According to GFN1-xTB (tight binding), rhombohedral SnSi4C5 (R3m) has a calculated band gap of 1.85 eV.
At the PBE0 level, monoclinic aluminium chloride (AlCl3) (C2/m) (under uniaxial strain of +1% in the [010] direction, other dimensions fixed) shows a calculated band gap of 7.34 eV.
According to LAK, monoclinic WMo2S6 (Cm) (uniaxial [010] strain of -1.5%) has a calculated band gap of 1.00 eV.
According to PBE, TaMoC2 (Pmm2) has a calculated band gap of 0.00 eV.
At the r²SCAN level, trigonal AuNiSn2 (P3m1) shows a calculated band gap of 0.00 eV.
At the SCAN level, TiTaCo3Al3 (R-3m) shows a calculated band gap of 0.00 eV.
According to GW (G0W0@PBE), trigonal GaAlN2 (P3m1) has a calculated band gap of 4.06 eV.
At the HSE06@PBE level, rhombohedral RbYF4 (R-3m) (lattice parameters set to KYF4 values) shows a calculated band gap of 9.49 eV.
According to HSE06, a freestanding sheet of vanadium(III) oxybromide (VOBr) (isotropic in-plane strain of -0.75%) has a calculated band gap of 2.39 eV.
At the r²SCAN level, TiV2NbO8 (Pmmm) shows a calculated band gap of 0.00 eV.
At the MS2 level, tetragonal LaAu2Si2 (I4/mmm) ((001) in-plane biaxial strain of -0.5%) shows a calculated band gap of 0.00 eV.
According to r²SCAN0, cubic Ba2PbTiO6 (Fm-3m) has a calculated band gap of 4.01 eV.
According to PBE, cubic Zn4Se3S (P-43m) has a calculated band gap of 1.52 eV.
According to LAK, tetragonal iron trigallide (FeGa3) (P4_2/mnm) ((001) in-plane biaxial strain of +1.2%) has a calculated band gap of 0.76 eV.
At the r²SCAN+rVV10 level, rhombohedral CdB2HfO6 (R-3) shows a calculated band gap of 4.62 eV.
At the HSE06@PBE level, LaLuTa2O8 (C2) shows a calculated band gap of 5.90 eV.
At the rev-vdW-DF2 level, tetragonal Zn3SeTe2 (I-4m2) (uniaxial [001] strain of +1.2%) shows a calculated band gap of 0.95 eV.
At the PBEsol level, trigonal HfTiVN3 (P3m1) (lattice parameters set to HfTiNbN3 values) shows a calculated band gap of 0.00 eV.
Experiment gives Pb2SnSe3 (alloy, Fm-3m) a band gap of 0.1 eV (film, doped, 2 K, infrared Landau-level magneto-spectroscopy). At the PBEsol level, trigonal Pb2SnSe3 (P-3m1) (remark: doubtful: the gap is so narrow that the bands may be crossed or inverted) shows a calculated band gap of 0.04 eV.
When CdAs2 (I4122) is measured, the band gap is 1.0 eV (298 K). According to PBE, tetragonal cadmium diarsenide (CdAs2) (I4_122) has a calculated band gap of 0.33 eV.
According to LDA, TiHf2VO8 (Pmmm) has a calculated band gap of 0.00 eV.
According to LDA, monoclinic GeBiGaTe4 (P2) has a calculated band gap of 0.00 eV.
Measurements on unstrained LiCl (phase not stated) find a band gap of 9.4 eV (minimum gap). At the GW (G0W0@LDA) level, LiCl (P63mc) (+1.6% uniaxial strain along [0001]) shows a calculated band gap of 8.84 eV.
At the HSE03 level, tetragonal K2TiWO6 (P4/mmm) shows a calculated band gap of 0.00 eV.